Formula	Symmetry	Case	experimental value	Functional	Remark	Result
ScTiCu4GeAl	P4/mmm	-	-	rMS-RPBEl	-	average DOS within approximately ±0.2 eV of the Fermi level 0.343 states/eV per atom
CaNiSi2	R3m	-	-	GGA-PBEsol	without LO-TO splitting	top zone-centre optical mode 380 cm⁻¹
Al3GaP2Sb2	P-4m2	-	-	GGA-PBEsol	-	mean atomic volume 24.4 Å^3/atom
AlNbO4 (aluminum orthoniobate)	I-4m2	(001) in-plane biaxial strain of +1%	-	SCAN	-	calculated minimum direct band gap 2.323 eV
FrCsAt2	P4/mmm	-	-	PET-MAD-S 1.6 (machine-learned potential)	without LO-TO splitting	top zone-centre optical mode 52 cm⁻¹
beta-Co2As2O7	C2/m	at 15 GPa	-	GGA-PBEsol	-	largest local magnetic moment (spin contribution) 2.488 Bohr magnetons
Ba2BiTaO6	C2/m	-	Ba2BiTaO6 (R-3): band gap = 3.2 eV (film, 40 nm, optical absorption)	HLE17	-	calculated VBM–CBM gap 3.04 eV
Hf5Se	C2/m	on the lattice of Hf5Te	-	HSE	-	average DOS within approximately ±0.2 eV of the Fermi level 0.545 states/eV per atom
BeCdSeTe	Pmm2	+1.5% (100) biaxial strain, out-of-plane dimension fixed	-	r²SCAN	without LO-TO splitting	top zone-centre optical mode 445 cm⁻¹
Rb2PbCd2Se4	C2/m	+3% uniaxial strain along [010]	-	r²SCAN	-	calculated VBM–CBM gap 1.63 eV
MoO6Ra2Y	Fm-3m	(001) in-plane biaxial strain of -1.5%	-	r2SCAN+rVV10	-	average DOS within approximately ±0.2 eV of the Fermi level 0.368 states/eV per atom; strain energy per atom 7.252 meV atom⁻¹; mean in-plane stress (negative in compression) -5.329 GPa
I	P2/c	-2% biaxial strain in the (001) plane	-	DFT-LDA	-	strain energy per atom 1.293 meV atom⁻¹; mean in-plane stress (negative in compression) -0.268 GPa
Ga2In2N5Sc	R3m	-	-	GGA-PBEsol	-	lowest zone-center optical phonon frequency (negative if imaginary) 52.54 cm⁻¹
LaInF6	Fm-3m	-	-	r²SCAN	-	heat of formation -3.59 eV per atom
Al4CoCuTa4	Amm2	-	-	HSE	-	average DOS within approximately ±0.2 eV of the Fermi level 0.369 states/eV per atom; spin polarization ratio near the Fermi energy 9.84 %; largest local magnetic moment (spin contribution) 1.786 Bohr magnetons
Be6CdS7	R3m	-	-	HSE	-	calculated VBM–CBM gap 2.60 eV
Pb4SSeTe2	Pmm2	-	-	GGA-PBEsol	without LO-TO splitting	top zone-centre optical mode 165 cm⁻¹
MoNiTi2	P4/mmm	-	-	r²SCAN	-	lowest zone-center optical phonon frequency (negative if imaginary) 108.4 cm⁻¹
AgGa2NaTe4	I-4	(001) in-plane biaxial strain of -2.25%	-	r²SCAN	-	lowest zone-center optical phonon frequency (negative if imaginary) 25.32 cm⁻¹
Ag4KRb3Se4	I4mm	-	-	PET-MAD-S 1.6 (machine-learned potential)	-	K0 28 GPa
BrClFr	C2/m	external pressure of 3 GPa	-	AK13	-	calculated VBM–CBM gap 2.61 eV
AgCdLiSe3SiTe	P1	-	-	GGA-PBEsol	-	mean atomic volume 25.4 Å^3/atom
C4SiTaV2	P3m1	(10-10) in-plane biaxial strain of -2%	-	GGA-PBEsol	-	lowest zone-center optical phonon frequency (negative if imaginary) 70.94 cm⁻¹
B2InLuO6	R-3	constrained to the LuGaB2O6 lattice	-	OFR2	-	calculated VBM–CBM gap 4.56 eV